## CuAl (Pm-3m, no. 221)
DFT (PBEsol) results
remark: without LO-TO splitting
maximum zone-center phonon frequency (no LO-TO splitting): 257 cm⁻¹

## Sc5Fe4Ga (P4/mmm, no. 123)
PET-OMat-S (machine-learned potential) results
remark: without LO-TO splitting
maximum zone-center phonon frequency (no LO-TO splitting): 286 cm⁻¹

## B2PAs (R3m, no. 160), (10-10) plane strained biaxially by -1.2%
DFT (PBEsol) results
remark: without LO-TO splitting
maximum zone-center phonon frequency (no LO-TO splitting): 797 cm⁻¹

## Ba2AlO4 (I4/mmm, no. 139)
HSE06 hybrid DFT results
remark: without LO-TO splitting
maximum zone-center phonon frequency (no LO-TO splitting): 497 cm⁻¹

## SnSi5N8 (Pm, no. 6)
GFN1-xTB (tight binding) results
remark: without LO-TO splitting
maximum zone-center phonon frequency (no LO-TO splitting): 931 cm⁻¹

## La2HfRh4Si3 (P-4m2)
PET-MAD-S 1.6 (machine-learned potential) results
remark: without LO-TO splitting
maximum zone-center phonon frequency (no LO-TO splitting): 335 cm⁻¹

## Mg2La3AlO8 (Amm2, no. 38)
MACE-MPA-0 (machine-learned potential) results
remark: without LO-TO splitting
maximum zone-center phonon frequency (no LO-TO splitting): 702 cm⁻¹

## IrNi2AgO6 (R3, no. 146)
SevenNet-0 (machine-learned potential) results
remark: without LO-TO splitting
maximum zone-center phonon frequency (no LO-TO splitting): 578 cm⁻¹

## NbCoNiAl (F-43m, no. 216)
DFT-LDA results
remark: doubtful; without LO-TO splitting
maximum zone-center phonon frequency (no LO-TO splitting): 320 cm⁻¹

## 1T-HfS2 (P-3m1, no. 164)
rev-vdW-DF2 results
remark: without LO-TO splitting
maximum zone-center phonon frequency (no LO-TO splitting): 328 cm⁻¹
experiment: highest zone-centre phonon = 336 cm⁻¹ (single crystal, Raman scattering)

## C10H8Br2Cl2N2Pd (P-1, no. 2)
r²SCAN+D3(BJ) results
remark: without LO-TO splitting
maximum zone-center phonon frequency (no LO-TO splitting): 3217 cm⁻¹

## CaHgZnSi2 (I-4m2, no. 119)
MACE-MPA-0 (machine-learned potential) results
remark: without LO-TO splitting
maximum zone-center phonon frequency (no LO-TO splitting): 387 cm⁻¹

## La3Sb2Te (P63/mmc, no. 194)
PET-MAD-S 1.6 (machine-learned potential) results
remark: without LO-TO splitting
maximum zone-center phonon frequency (no LO-TO splitting): 139 cm⁻¹

## ScRhGeAl4 (P4/mmm, no. 123)
HSE06 hybrid DFT results
remark: without LO-TO splitting
maximum zone-center phonon frequency (no LO-TO splitting): 370 cm⁻¹

## Cu2AuTe6 (P-31m, no. 162)
DFT (PBEsol) results
remark: without LO-TO splitting
maximum zone-center phonon frequency (no LO-TO splitting): 167 cm⁻¹

## LaSc3S6 (Imm2)
MACE-MPA-0+D3(BJ) (machine-learned potential) results
remark: without LO-TO splitting
maximum zone-center phonon frequency (no LO-TO splitting): 378 cm⁻¹

## CoCuNi4Al8 (P2/m, no. 10)
MACE-MPA-0 (machine-learned potential) results
remark: without LO-TO splitting
maximum zone-center phonon frequency (no LO-TO splitting): 351 cm⁻¹

## C4H4N8O2 (P21/c, no. 14)
PET-OMAD-S+D3(BJ) (machine-learned potential) results
remark: without LO-TO splitting
maximum zone-center phonon frequency (no LO-TO splitting): 3187 cm⁻¹

## GaBi4Se7 (P-3m1, no. 164)
GFN1-xTB (tight binding) results
remark: without LO-TO splitting
maximum zone-center phonon frequency (no LO-TO splitting): 226 cm⁻¹

## HfAu2 (I4/mmm), at 3 GPa
SevenNet-l3i5 (machine-learned potential) results
remark: without LO-TO splitting
maximum zone-center phonon frequency (no LO-TO splitting): 137 cm⁻¹

## K2BaCd2S4 (C2/m)
PET-MAD-S 1.6 (machine-learned potential) results
remark: without LO-TO splitting
maximum zone-center phonon frequency (no LO-TO splitting): 291 cm⁻¹

## Mo2Co3Ni3 (P-6m2)
PET-OMat-S (machine-learned potential) results
remark: without LO-TO splitting
maximum zone-center phonon frequency (no LO-TO splitting): 269 cm⁻¹

## Pb4CdTe5 (C2/m, no. 12)
MACE-MPA-0 (machine-learned potential) results
remark: without LO-TO splitting
maximum zone-center phonon frequency (no LO-TO splitting): 106 cm⁻¹

## Ni7Ga3 (C2/m, no. 12)
MACE-MPA-0 (machine-learned potential) results
remark: without LO-TO splitting
maximum zone-center phonon frequency (no LO-TO splitting): 253 cm⁻¹

## C4H14Cl2CoN2O6 (P21/c, no. 14)
r2SCAN meta-GGA results
remark: without LO-TO splitting
maximum zone-center phonon frequency (no LO-TO splitting): 3595 cm⁻¹

## CaPdGe (P21/c, no. 14)
DFT (PBEsol) results
remark: without LO-TO splitting
maximum zone-center phonon frequency (no LO-TO splitting): 249 cm⁻¹

## BiPOS2 (P4/nmm, no. 129)
rev-vdW-DF2 results
remark: without LO-TO splitting
maximum zone-center phonon frequency (no LO-TO splitting): 524 cm⁻¹

## CaNiCoC2 (I-4m2, no. 119)
HISS results
remark: without LO-TO splitting
maximum zone-center phonon frequency (no LO-TO splitting): 621 cm⁻¹

## XeF2 (I4/mmm, no. 139)
DFT-LDA results
remark: without LO-TO splitting
maximum zone-center phonon frequency (no LO-TO splitting): 492 cm⁻¹

## ZrIrAl (P-62m, no. 189)
PET-MAD-S 1.6 (machine-learned potential) results
remark: without LO-TO splitting
maximum zone-center phonon frequency (no LO-TO splitting): 349 cm⁻¹

## Mg3SiS2F6 (P-3m1, no. 164)
SevenNet-l3i5+D3(BJ) (machine-learned potential) results
remark: without LO-TO splitting
maximum zone-center phonon frequency (no LO-TO splitting): 642 cm⁻¹

## AgGaGeSe4 (I-4)
MACE-MPA-0 (machine-learned potential) results
remark: without LO-TO splitting
maximum zone-center phonon frequency (no LO-TO splitting): 240 cm⁻¹